Calculated properties

TiV2NbO8 (Pm), (010)-plane biaxial strain: -1%
functional: GGA-PBEsol
V/N: 16.6 Å^3/atom

SnSi2 (Imma), at p = 3 GPa
functional: GGA-PBEsol
V/N: 23.1 Å^3/atom

SiO2 (P212121), (100)-plane biaxial strain: -0.75%
functional: PET-OMAD-S (machine-learned potential)
V/N: 14.6 Å^3/atom
expt.: unstrained SiO2 (P212121): volume = 15.57 Å³/atom (diffraction)

WNiSi (Amm2), at p = 6 GPa
functional: GGA-PBEsol
V/N: 11.9 Å^3/atom

NiCu3 (Pmm2)
functional: GGA-PBEsol
V/N: 11.1 Å^3/atom

cubic BaSnO3 (Pm-3m), +1.5% uniaxial strain along [110]
functional: GGA-PBEsol
V/N: 14.1 Å^3/atom
expt.: unstrained BaSnO3 (Pm-3m): volume = 13.87 Å³/atom (diffraction)

HfTi3O8 (P2), (001)-plane biaxial strain: +2.25%
functional: PET-OMAD-S (machine-learned potential)
V/N: 10.9 Å^3/atom

Al2AsSb (R3m)
functional: PBE+D3(BJ)
V/N: 25.8 Å^3/atom

GaAl3As4 (P-4m2)
functional: GGA-PBE
V/N: 23.6 Å^3/atom

AlGaAs2 (Pmc21)
functional: LDA
V/N: 22.3 Å^3/atom

ZrAgSi2 (P4/nmm)
functional: GGA-PBE
V/N: 17.2 Å^3/atom

Zn4TeSSe2 (P3m1), (0001)-plane biaxial strain: +2%
functional: Stillinger-Weber (force field)
V/N: 24.2 Å^3/atom

rock salt NbC
functional: GGA-PBE
V/N: 11.2 Å^3/atom
expt.: volume = 11.16 Å³/atom (diffraction)

Al5As4Sb (I-4m2), (001)-plane biaxial strain: -1%
functional: GFN1-xTB (tight binding)
V/N: 22.2 Å^3/atom

In2AlPSb2 (P3m1), at p = 2 GPa
functional: GGA-PBEsol
V/N: 28.5 Å^3/atom

CdHg5Te6 (C2), (001)-plane biaxial strain: +3%
functional: PET-OMat-S (machine-learned potential)
V/N: 35.1 Å^3/atom